First-principles data

With DFT-PBEsol, we obtain for Sn2GePb5 (#156) a theoretical Eg of 0.00 eV.
With DFT (r2SCAN), we obtain for VTaN2 (#187) (+2% biaxial strain in the (0001) plane, other dimensions held) a theoretical Eg of 0.00 eV.
With BLYP, we obtain for YK2Te2F (#65) (on the lattice of Ag2YTe2F) a theoretical Eg of 0.90 eV.
With optB88-vdW, we obtain for ordered Sn0.5Ge0.5S0.5Te0.5 (#160) (+3.38% shear strain between [1-100] and [0001]) a theoretical Eg of 0.37 eV.
Calculations on WZrSi4 (#12) with WC yield a theoretical Eg of 0.00 eV.
Calculations on ordered Sc0.875Al0.125N (#65) with DFT-PBE yield a theoretical Eg of 0.00 eV.
With HSE06@PBE, we obtain for monoclinic GaAlO3 (C2/m) a theoretical Eg of 5.16 eV. Experimentally, GaAlO3 (alloy, R-3c) has a band gap of 6.45 eV (film, XPS energy-loss onset).
Calculations on Zn3Cu2Li3 (#99) with DFT-PBEsol yield a theoretical Eg of 0.00 eV.
Calculations on ordered ZrS0.5Se1.5 (#156) with HSE06@PBE yield a theoretical Eg of 1.01 eV.
With DFT-PBEsol, we obtain for ordered Li9Sn2.5Si1.5 (#156) (on the lattice of Li18Si3Ge5) a theoretical Eg of 0.00 eV.
With WC, we obtain for Bi2O2Se (I4/mmm) a theoretical Eg of 0.36 eV.
With GW (G0W0@PBE), we obtain for ordered Hf0.5Zr0.5O2 (#7) a theoretical Eg of 5.51 eV.
With SCAN, we obtain for GaAuSe2 (#156) a theoretical Eg of 0.00 eV.
Calculations on Os2N3F3 (#5) with rev-vdW-DF2 yield a theoretical Eg of 0.00 eV.
With PBE0, we obtain for AlGaInSb3 (#156) (+0.5% biaxial strain in the (0001) plane) a theoretical Eg of 0.00 eV.
Calculations on an atomically thin sheet of ordered MoS0.5Se1.5 (+0.75% biaxial strain in its plane) with DFT (r2SCAN) yield a theoretical Eg of 1.48 eV.